DFT results

1T-VS2, tin-on-sulfur substitution, 1 in 18 | HSE06+D3(BJ) | mean density of states in a window of roughly ±0.4 eV centred on EF 0.094 states/eV per atom | spin polarization around the Fermi energy 94.94 % | M_tot per cell 13 μ_B | highest spin moment of any atom 1.583 μ_B
tetragonal intermetallic ZrAgIn2 (P4/mmm) | PBEsol | mean density of states in a window of roughly ±0.4 eV centred on EF 0.395 states/eV per atom
Cu3Au-type PtCu3, ruthenium-on-platinum substitution, 1 in 8 | PBEsol | mean density of states in a window of roughly ±0.4 eV centred on EF 0.593 states/eV per atom | spin polarization around the Fermi energy -4.02 % | M_tot per cell 0.935 μ_B | highest spin moment of any atom 0.573 μ_B
tetragonal intermetallic LaAu4Ag2 (I4/mmm) | MS-PBEl | mean density of states in a window of roughly ±0.4 eV centred on EF 0.469 states/eV per atom
Cr6AlP (Pm-3) | HSE06 | mean density of states in a window of roughly ±0.4 eV centred on EF 0.471 states/eV per atom
trigonal palladium platinum nickel germanide PdPt2NiGe2 (P3m1), iridium-on-platinum substitution (next to 4 Ge, 3 Pd and 3 Pt), 1 in 12 | r²SCAN | mean density of states in a window of roughly ±0.4 eV centred on EF 0.349 states/eV per atom
cubic intermetallic TaCo2Al (Fm-3m) | HSE03 | mean density of states in a window of roughly ±0.4 eV centred on EF 0.179 states/eV per atom | highest spin moment of any atom 1.343 μ_B; vs experiment: ordered moment 0.75 μB (for Co)
orthorhombic intermetallic Hf5Ga6 (Cmmm), neutral missing hafnium atom (site 2 of 3), 44-atom cell | PBEsol | mean density of states in a window of roughly ±0.4 eV centred on EF 0.514 states/eV per atom
TiMnTe4 (P-3m1), neutral Ti-on-Te antisite (next to 3 Mn), 24-atom cell | LDA (remark: doubtful) | mean density of states in a window of roughly ±0.4 eV centred on EF 0.686 states/eV per atom | spin polarization around the Fermi energy -10.48 % | M_tot per cell 9.995 μ_B | highest spin moment of any atom 3.115 μ_B
tetragonal yttrium indium sulfide Y4InS3 (I4/mmm) | PBEsol | mean density of states in a window of roughly ±0.4 eV centred on EF 0.299 states/eV per atom | Voigt–Reuss–Hill shear modulus 47.79 GPa | VRH Young's modulus 120.1 GPa | elastic stiffness constant C11 197.7 GPa | elastic stiffness constant C12 25.42 GPa | elastic stiffness constant C13 20.87 GPa
trigonal Zr8Al2C3N3 (P-3m1), neutral missing aluminum atom, 48-atom cell | HSE06 | mean density of states in a window of roughly ±0.4 eV centred on EF 0.280 states/eV per atom
tetragonal intermetallic Ru2RhAl3 (P4/mmm), neutral missing ruthenium atom, 24-atom cell | MS-B86bl | mean density of states in a window of roughly ±0.4 eV centred on EF 0.487 states/eV per atom